First-principles data

| compound | symmetry | system | functional | remark | highest optical phonon frequency at Γ [cm⁻¹] | experimental value |
|---|---|---|---|---|---|---|
| Bi2S3 | R-3c | - | PBEsol | without LO-TO splitting | 284 | - |
| rhombohedral KNbO3 | R3m, #160 | ε_[1-100] = +1.5%, uniaxial | PBEsol | without LO-TO splitting | 584 | unstrained KNbO3 (R3m): highest zone-centre phonon 600 cm⁻¹ (A1(TO) frequency) |
| Mg2Zn2SeS3 | C2, #5 | - | r2SCAN | without LO-TO splitting | 350 | - |
| Ni3AgN | Pm-3m, #221 | ε_biax = -1.5% in the (001) plane | r2SCAN | without LO-TO splitting | 574 | - |
| In5NP2As2 | R3m | -1.6% biaxial strain in the (0001) plane | MACE-MPA-0 (machine-learned potential) | without LO-TO splitting | 510 | - |
| LuRhPtAu | Pmmm, #47 | - | r2SCAN | without LO-TO splitting | 170 | - |
| ScPd2Al3 | P6/mmm | - | r2SCAN | without LO-TO splitting | 506 | - |
| MnFe2Si | Fm-3m, #225 | under +3.6% shear between [110] and [001] | r2SCAN | without LO-TO splitting | 379 | - |
| GaAs | P4_2/mnm, #136 | ε_biax = +1.2% in the (001) plane | LDA | without LO-TO splitting | 282 | unstrained GaAs (F-43m): highest zone-centre phonon 267.5 cm⁻¹ (zone-centre TO phonon) |
| TiTaGe | I4/mmm | - | r2SCAN | without LO-TO splitting | 273 | - |
| A15 Mo3Ir | - | ε_[111] = -2%, uniaxial | HSE06 | without LO-TO splitting | 222 | - |
| PdNiSn4 | P4/mmm | at 4 GPa | PET-OMat-S (machine-learned potential) | without LO-TO splitting | 177 | - |
| CsRbNa2Se2 | P4mm | - | r2SCAN+D3(BJ) | without LO-TO splitting | 200 | - |
| ordered La2Se2.5S0.5 | P-1, #2 | - | r2SCAN | without LO-TO splitting | 229 | - |
| KBeSb | P63/mmc | - | PET-OMat-S (machine-learned potential) | without LO-TO splitting | 485 | - |
| BaSrS2O8 | R-3, #148 | at 5 GPa | r2SCAN | without LO-TO splitting | 1180 | - |
| Cd7Se6Te | R3m | - | PBEsol | without LO-TO splitting | 195 | - |
| PdSi2 | Pnnm | - | MACE-MPA-0 (machine-learned potential) | without LO-TO splitting | 389 | - |
| TlGaF6 | R-3, #148 | - | WC | without LO-TO splitting | 565 | - |
| Ge3SeTe2 | P3m1 | - | PBEsol | without LO-TO splitting | 182 | - |
| Cu2In | C2/c, #15 | - | PBEsol | without LO-TO splitting | 210 | - |
| RbAuICl | Cm, #8 | keeping the KAuICl lattice | PBEsol | without LO-TO splitting | 328 | - |
| K3TaSeTe3 | R3m, #160 | ε_[1-100] = +0.8%, uniaxial | HSE06 | without LO-TO splitting | 285 | - |
| Zr2Si | I4/mcm | on the lattice of Zr2Ge | PET-MAD-S 1.6 (machine-learned potential) | without LO-TO splitting | 306 | - |
| ordered CdSe0.5Te0.5 | R-3m, #166 | - | PET-OMat-S (machine-learned potential) | without LO-TO splitting | 139 | - |
| ordered Sc0.5Al0.5N | P4/mmm, #123 | ε_biax = -0.8% in the (001) plane | PET-MAD-S 1.6 (machine-learned potential) | without LO-TO splitting | 648 | - |
| beta-BaHfP2O8 | - | +1.5% (0001) biaxial strain, out-of-plane dimension fixed | PBEsol | without LO-TO splitting | 1172 | - |
| Cu2ZrS3 | C2/m, #12 | - | r2SCAN | without LO-TO splitting | 362 | - |
| CGe3Si6 | Imm2, #44 | - | GFN1-xTB (tight binding) | without LO-TO splitting | 466 | - |
| P2Se | P2_1/m, #11 | - | rev-vdW-DF2 | without LO-TO splitting | 442 | - |
| CsYS2 | P6_3/mmc, #194 | - | WC | without LO-TO splitting | 308 | - |
| SnO2 | Ima2, #46 | - | r2SCAN | without LO-TO splitting | 879 | SnO2 (rutile (cassiterite), P42/mnm): highest zone-centre phonon 773 cm⁻¹ (Raman) |